Calculated properties

Ca2Mg3Al (R-3m) by r2SCAN+rVV10 => net magnetic moment 0.0 μB per atom
Sm₃AuO₆ (P1̄) by r2SCANh => volume 14 Å³ per atom [measured: volume 14.46 Å³/atom (diffraction)]
MoO₃-II by r2SCAN+rVV10 => calculated excess of a free layer's least direct gap over its band gap 0.90 eV, depth of a free layer's highest filled level below the vacuum's 8.86 eV, step in the vacuum level across a free layer 0.00 eV, calculated excess of a free layer's band gap over the crystal's -0.11 eV, net moment of a free layer 0 μB per nm²
Ni2CuSn (Fm-3m), (110) surface by the study of adsorption in BEEF-vdW (on RPBE's structures) => spread of the adsorption energy of OH over BEEF-vdW's ensemble 0.27 eV, spread of the adsorption energy of Cl over BEEF-vdW's ensemble 0.15 eV, spread of the adsorption energy of Cl less that of OH over BEEF-vdW's ensemble 0.20 eV
Y₇MgNb₈O₃₂ (P1) by r2SCANh => formation energy -3.3 eV per atom
BaPd₃Ga₂ (P6/mmm) by DFT-r2SCAN => shear modulus 43 GPa, Young's modulus 114 GPa
ZnSiBi₂(100) surface (I4̄2d) by DFT-r2SCAN => work function 4.3 eV
Zr₅Pb₃B (P6₃/mcm) by DFT-r2SCAN => formation energy -0.5 eV per atom
Sc₃InS₆(001) surface (C2/c) by DFT-r2SCAN => surface energy 0.5 J/m²
Sc2O (P-3m1), (0001) surface by DFT-r2SCAN => surface energy 1.2 J/m²
CsSmO2 (P63/mmc) by DFT-r2SCAN => volume 20 Å³ per atom [measured: volume 19.49 Å³/atom (diffraction)]
chalcopyrite CuBSe₂ (I4̄2d) by r2SCAN+rVV10 => shear modulus 55 GPa, Young's modulus 139 GPa
Ra3V4O13 (C2/c), (100) surface by DFT-r2SCAN (remark: about 2.1 eV more on a face of like energy) => semilocal electron affinity 2.33 eV, semilocal ionisation energy 5.69 eV
Bi2(SeO3)2(SeO4) (C2/c) by r2SCAN+rVV10 => bulk modulus 43 GPa
Y16MgRu15O48 (P-1) by DFT-r2SCAN => formation energy -2.5 eV per atom
Cs2Pb2Se3 (I213) by r2SCAN+rVV10 => calculated band gap 1.5 eV